- ferroelectric lithium metaniobate (R3c, no. 161), under an applied pressure of 6 GPa: PBEsol (remark: doubtful) effective mass of electrons 1.06 m_e
- InB2N2P (Cm, no. 8): PBEsol (remark: doubtful) effective mass of electrons 0.80 m_e
- δ′-niobium(III) nitride (P63/mmc, no. 194): PET-OMAD-S (machine-learned potential) volume per atom 10 Å³ per atom; vs experiment: volume 10.55 Å³/atom (diffraction)
- MgCdZn2O4 (P3m1): SevenNet-l3i5 (machine-learned potential) Voigt–Reuss–Hill shear modulus 32.27 GPa, Hill Young's modulus E_H 88.48 GPa, elastic modulus C11 157.1 GPa, elastic modulus C12 92.76 GPa, elastic modulus C13 84.74 GPa, elastic modulus C33 193.5 GPa
- Cu4InBi (R3m, no. 160), using the Au4InBi cell parameters: WC calculated electronic band gap 0.0 eV
- TaWTe4, two-dimensional (2D) nanosheet: PBE density of states within about 0.2 eV of the Fermi energy 0.632 states/eV per atom
- ordered AlP0.75As0.25 (P-4m2, no. 115): GFN1-xTB (tight binding) lowest Γ-point phonon frequency excluding acoustic modes (imaginary reported as negative) 75.58 cm⁻¹
- ordered Sn0.125Ge0.875 (Cm, no. 8), under an applied pressure of 1 GPa: PBE+rVV10L density of states within about 0.2 eV of the Fermi energy 0.041 states/eV per atom